Computed values

At the r2SCAN meta-GGA level, SnFeMnNb [F-43m, #216] shows a minimum optical phonon frequency ω$_{min}$ at the Γ point (imaginary modes negative) of 189.9 cm⁻¹.

According to DFT (PBEsol), RbSbTe$_{2}$ [R-3m, #166] (remark: doubtful) has an ε$_{∞}$ (isotropic average) of 13.27 and a long-wavelength index of refraction (isotropic average) of 3.643.

According to rMS-RPBEl, aluminium antimonide [P6$_{3}$/mmc, #194] ((0001) in-plane biaxial strain of +2%) has a D(E) averaged from about 0.2 eV below to about 0.2 eV above E$_{F}$ of 0.355 states/eV per atom, a ⟨v$_{F}$⟩ of 8.505 10⁵ m/s and a mean in-plane normal stress in the tension-positive convention of 1.151 GPa.

According to PET-OMAD-S (machine-learned potential), InRhHf$_{4}$ [P4/mmm, #123] ((001) in-plane biaxial strain of -2.4%) (remark: without LO-TO splitting) has a highest phonon wavenumber at q = 0 (without LO–TO splitting) of 154 cm⁻¹.

According to r2SCAN+SOC, Ag$_{8}$ScHf [P4/m, #83] has a volume of 17.7 Å³ per atom.

According to HSE06 hybrid DFT, AuRhSc$_{2}$ [P4/mmm, #123] has a calculated band gap of 0.00 eV.

According to r2SCAN meta-GGA, RuTe$_{5}$ [Cmmm, #65] (at a pressure of 1.5 GPa) has a calculated band gap of 0.00 eV.

At the DFT-LDA level, RbAuF6 [R-3] (remark: doubtful) shows an effective mass of electrons of 4.60 m₀.

According to r2SCAN meta-GGA, AlGa$_{2}$N$_{2}$P [P3m1, #156] has a D(E) averaged from about 0.2 eV below to about 0.2 eV above E$_{F}$ of 0.059 states/eV per atom, a ħω_p (directional average) of 1.720 eV, an in-plane Drude plasma frequency of 1.876 eV, a ρ × λ (directional average) of 88.33 10⁻¹⁶ Ω m², a bulk resistivity × MFP, basal plane of 70.85 10⁻¹⁶ Ω m² and a ρ$_{0λ}$ along c of 174.3 10⁻¹⁶ Ω m².

According to r2SCAN meta-GGA, ZnTi$_{5}$ [P4/mmm, #123] has a volume of 16.7 Å³ per atom.

According to PET-OMat-S (machine-learned potential), NiRh$_{3}$Mo$_{2}$ [P-6m2, #187] has a volume of 14.1 Å³ per atom.

According to HSE06 hybrid DFT, Al$_{2}$NiMo [Fm-3m, #225] ((001) in-plane biaxial strain of +2%) has a minimum optical phonon frequency ω$_{min}$ at the Γ point (imaginary modes negative) of 179.5 cm⁻¹.

According to r2SCAN+D3(BJ)+SOC, Ru2Rh [R32] has a D(E) averaged from about 0.2 eV below to about 0.2 eV above E$_{F}$ of 0.819 states/eV per atom.

At the B1WC level, ordered In$_{0.75}$Al$_{0.25}$P [P-4m2, #115] shows a calculated direct gap E$_{g}$,dir of 1.852 eV. Experiment gives In0.75Al0.25P (alloy, P63mc) a band gap of 2.05 eV (nanostructure, 300 K, cathodoluminescence).

According to PET-OMAD-S (machine-learned potential), SrCaRh4Sn4 [Cmmm] (+3% uniaxial strain along [001], other dimensions held) has a minimum optical phonon frequency ω$_{min}$ at the Γ point (imaginary modes negative) of 38.20 cm⁻¹.

According to r2SCAN+D3(BJ), NaK$_{2}$H$_{2}$F [Cm, #8] ((001)-plane biaxial strain: +2.4%, cell clamped out of plane) has an ε$_{∞}$ (isotropic average) of 2.402 and a long-wavelength index of refraction (isotropic average) of 1.550.

At the evGW@r2SCAN level, ZrTi$_{2}$Sr$_{3}$O$_{9}$ [P-3m1, #164] shows a calculated band gap of 4.80 eV.

According to r2SCAN meta-GGA, Be4Se3O [P-43m] (+1% uniaxial strain along [110]) (remark: without LO-TO splitting) has a highest phonon wavenumber at q = 0 (without LO–TO splitting) of 656 cm⁻¹.

At the DFT (PBEsol) level, MoV [Fd-3m, #227] shows a ρ(300 K) of 6.2 μΩ cm.

At the HSE06 hybrid DFT level, molybdenum triselenide [P6$_{3}$22, #182] shows a volume of 22.9 Å³ per atom.

According to MACE-MPA-0 (machine-learned potential), Mn$_{4}$ZrMg [F-43m, #216] has a bulk modulus B$_{0}$ of 141 GPa.

At the r2SCAN meta-GGA level, MoTi$_{3}$ [Immm, #71] shows a ρ(300 K) of 53.0 μΩ cm.

At the r2SCAN+D3(BJ) level, Zr$_{2}$HfSe$_{3}$Te$_{3}$ [P3m1, #156] shows a minimum optical phonon frequency ω$_{min}$ at the Γ point (imaginary modes negative) of 18.49 cm⁻¹.

At the DFT (PBEsol) level, Re$_{3}$Ta [P2/m, #10] (remark: without LO-TO splitting) shows a highest phonon wavenumber at q = 0 (without LO–TO splitting) of 207 cm⁻¹.

At the DFT (PBEsol) level, BiZn$_{3}$Sr$_{3}$As$_{2}$H$_{3}$ [R3, #146] (at a pressure of 7.5 GPa) (remark: without LO-TO splitting) shows a highest phonon wavenumber at q = 0 (without LO–TO splitting) of 1284 cm⁻¹.

At the AM05 level, Al$_{3}$AgLa$_{2}$CaGe$_{2}$ [Amm2, #38] shows a D(E) averaged from about 0.2 eV below to about 0.2 eV above E$_{F}$ of 0.454 states/eV per atom.

According to r2SCAN meta-GGA, ordered GaP$_{0.25}$As$_{0.75}$ [Amm2, #38] (remark: without LO-TO splitting) has a highest phonon wavenumber at q = 0 (without LO–TO splitting) of 345 cm⁻¹.

At the DFT (PBEsol) level, Cu$_{2}$AgPS$_{4}$ [Pmn2$_{1}$, #31] (under uniaxial strain of +1.6% in the [010] direction) shows a volume of 18.0 Å³ per atom.

According to DFT (PBEsol), GaTlLi$_{2}$Se$_{4}$ [I-4, #82] has a static ε$_{r}$ of 11.1.

At the HSE06 hybrid DFT level, SnCoMn$_{2}$ [F-43m, #216] ((111) in-plane biaxial strain of -2%) (remark: doubtful: the run may have ended in a false, metastable or unconverged electronic or spin state) shows a spin polarization P close to the Fermi level of 12.72 % and a highest spin moment of any atom of 4.000 μB.

At the HSE12s+SOC level, Rb$_{3}$TeO$_{3}$F$_{3}$ [R3, #146] shows a calculated direct gap E$_{g}$,dir of 5.053 eV.

At the SevenNet-l3i5 (machine-learned potential) level, Pt$_{6}$Y$_{2}$B [Fm-3m, #225] shows a volume of 16.7 Å³ per atom.